Calculated properties

| Crystal | Space group | Case | Method | Volume per atom [Å³/atom] | expt. |
|---|---|---|---|---|---|
| monoclinic BaAu2Sn2 | P21/m, no. 11 | - | HSE | 26.3 | BaAu2Sn2 (P4/nmm): volume = 25.76 Å³/atom (273 K, diffraction) |
| rhombohedral ZnInAsSe | R3m, no. 160 | +0.5% biaxial strain in the (0001) plane | GGA-PBEsol | 25.6 | - |